{"formula": "rock-salt CaSe", "sg": "Fm-3m", "xc": "r²SCAN+D3", "ΔEf [eV atom⁻¹]": -2.4, "experimental value": "formation enthalpy = -88 kcal/mol, or -1.91 eV/atom (298 K)"}
{"formula": "rock-salt europium monoxide", "xc": "MACE-MPA-0 (a learned potential that was trained on PBE), at its own relaxed structure and not DFT's", "ΔEf [eV atom⁻¹]": -2.8, "experimental value": "formation enthalpy = -607.1 kJ/mol (powder, 298 K, solution microcalorimetry in HCl)"}
{"formula": "FeGeO₆H₆", "sg": "#1", "xc": "PBE", "ΔEf [eV atom⁻¹]": -1.1}
{"formula": "CeS", "sg": "Fm-3m", "xc": "r²SCAN+rVV10", "ΔEf [eV atom⁻¹]": -2.3, "experimental value": "formation enthalpy = -456.5 kJ/mol, or -2.366 eV/atom (cubic, 298 K)"}
{"formula": "LuPrSe₃", "sg": "#63", "xc": "vdW-DF3-opt2", "ΔEf [eV atom⁻¹]": -1.9}
{"formula": "TiBe12", "sg": "I4/mmm", "xc": "LDA", "ΔEf [eV atom⁻¹]": -0.1}
{"formula": "AuHf", "sg": "#129", "xc": "HSE06", "ΔEf [eV atom⁻¹]": -0.6}
{"formula": "FeSi-type RuGe", "case": "using the r²SCAN-relaxed structure", "xc": "RPA", "ΔEf [eV atom⁻¹]": -0.3}
{"formula": "silver iodate (AgIO₃)", "sg": "#29", "xc": "revTPSS", "remark": "it relaxed far from the starting structure", "ΔEf [eV atom⁻¹]": -0.2, "experimental value": "formation enthalpy = -42.02 kcal/mol, or -0.3644 eV/atom (298 K)"}
{"formula": "RbBi2", "sg": "Fd-3m", "xc": "revPBE", "ΔEf [eV atom⁻¹]": -0.3}
{"formula": "thulium nickel borocarbide (TmNi₂B₂C)", "sg": "#139", "xc": "HSE06", "ΔEf [eV atom⁻¹]": -0.5}
{"formula": "B2 AlIr", "xc": "PET-OMat (a learned potential that was trained on PBE), at its own relaxed structure and not DFT's", "ΔEf [eV atom⁻¹]": -1.0, "experimental value": "formation enthalpy = -185.5 kJ/mol (powder, direct synthesis calorimetry)"}
{"formula": "barringerite (diiron phosphide)", "xc": "HSE06", "ΔEf [eV atom⁻¹]": -0.3, "experimental value": "formation enthalpy = -39 kcal/mol (298 K)"}
{"formula": "iridarsenite (iridium diarsenide)", "xc": "LDA", "ΔEf [eV atom⁻¹]": -0.5}
{"formula": "cubic Laves phase Ir₂Gd", "xc": "rev-vdW-DF2", "ΔEf [eV atom⁻¹]": -0.8, "experimental value": "formation enthalpy = -210 kJ/mol (powder, direct synthesis calorimetry)"}
{"formula": "cadmium germanium phosphide chalcopyrite", "xc": "r2SCAN", "ΔEf [eV atom⁻¹]": -0.2, "experimental value": "formation enthalpy = -97.2 kJ/mol, or -0.252 eV/atom"}
{"formula": "InCsCl₃", "sg": "#87", "xc": "PBE", "remark": "it relaxed far from the starting structure", "ΔEf [eV atom⁻¹]": -1.5}
{"formula": "α-sodium tetraborate", "xc": "optB86b-vdW", "ΔEf [eV atom⁻¹]": -2.5, "experimental value": "formation enthalpy = -786.4 kcal/mol (β, triclinic)"}
{"formula": "β-lead fluoride", "xc": "rev-vdW-DF2", "ΔEf [eV atom⁻¹]": -2.4, "experimental value": "formation enthalpy = -675.99 kJ/mol (beta, 298.15 K)"}
{"formula": "rock-salt cesium hydride", "xc": "rVV10", "ΔEf [eV atom⁻¹]": -0.3, "experimental value": "formation enthalpy = -54.2 kJ/mol, or -0.281 eV/atom (rock-salt, 298 K)"}
{"formula": "orthorhombic perovskite strontium zirconate", "sg": "#62", "xc": "HSE06+D3", "ΔEf [eV atom⁻¹]": -3.5, "experimental value": "formation enthalpy = -1767.3 kJ/mol (298 K)"}
{"formula": "EuOs4Sb12", "sg": "Im-3", "xc": "RPBE", "ΔEf [eV atom⁻¹]": -0.1}
{"formula": "delta-molybdenum mononitride", "sg": "#186", "xc": "LDA", "ΔEf [eV atom⁻¹]": -0.8, "experimental value": "MoN (phase not stated): formation enthalpy = -70 kJ/mol"}
{"formula": "cesium thiocyanate (CsSCN)", "sg": "#62", "xc": "LAK", "ΔEf [eV atom⁻¹]": -0.6, "experimental value": "formation enthalpy = -50 kcal/mol (298 K, thiocyanate)"}